DFT results

We ran DFT (r2SCAN) on La1 Li1 Sn1 (P63mc, no. 186) and found that its calculated energy gap is 0.0 eV.
As measured, O8 Rb3 Ta1 (I-42m) has a volume of 16.76 Å³/atom (diffraction). We ran DFT (r2SCAN) on O8 Rb3 Ta1 (I-42m, no. 121) and found that its V/N is 17 Å3/atom.
Experiment gives MgNb2O6 (Pbcn) a formation enthalpy of -2576 kJ/mol (powder, DSC heat of reaction of MgO with Nb2O5). We ran r²SCAN+rVV10 on columbite MgNb2O6 and found that its enthalpy of formation is -3.0 eV atom⁻¹.
We ran PET-MAD, harmonic (on a structure that the potential relaxed and DFT didn't) on Ca1 Li2 Pd3 (P6/mmm, no. 191) (element: Ca) and found that its MLIP-predicted lowest ω_opt(Γ) (< 0 if imaginary) is 50 cm⁻¹, its highest zone-centre mode wavenumber from an ML force field neglecting LO/TO splitting is 485 cm⁻¹, its minimum phonon frequency over cell-doubling q-points with a machine-learned interatomic potential (negative values denote imaginary frequencies) is 43 cm⁻¹, its largest imaginary phonon frequency from a machine-learning potential (given as negative, 0 if none) is 0 cm⁻¹, its phonon ω_max (MLIP) is 497 cm⁻¹ and its first moment of the normalised phonon DOS from a machine-learned potential is 210 cm⁻¹.
We ran DFT (PBEsol) on ScTiB2Cl2 (P3m1) and found that its magnetic moment is 0.0 Bohr magnetons per atom.
When Ca2 Ge1 Ir2 (Immm, no. 71) is calculated with DFT (r2SCAN), the magnetic moment is 0.0 Bohr magnetons per atom.
We ran DFT (r2SCAN) on RbZnAlP2 (Pnma) and found that its ρ is 3.66 g cm⁻³, its decomposition energy ΔE_d (compound minus competing phases) is 72 meV/atom and its cohesive energy per atom is 3.09 eV atom⁻¹.
In experiments on Cs2GeCl6 (Fm-3m), the volume is 29.56 Å³/atom (diffraction). When Cs2GeCl6 (Fm-3m) is calculated with r²SCAN+rVV10, the V/N is 29 Å3/atom.
We ran r²SCAN+rVV10 on ordered CsBr0.5Cl2.5 (P21/m, no. 11) and found that its magnetic moment is 0.0 Bohr magnetons per atom.
We ran DFT (r2SCAN) on GeNb2O6 (Cc) and found that its magnetic moment is 0.0 Bohr magnetons per atom.
We ran PET-MAD on Ca5 Ge6 Pd6 (Im-3m, no. 229) (temperature: 1200) and found that its average coefficient of linear thermal expansion between 300 K and 1200 K from MD simulations using a universal machine-learning potential is 17.5 ppm/°C and its thermal expansion anisotropy (max − min over the cell axes) from 300 K to 1200 K in MD with a universal interatomic potential is 0.0 ppm/°C.
When Cl2 Nb1 S2 Ta1 (Pm, no. 6) is calculated with vdW-DF-cx, the V/N is 20 Å3/atom.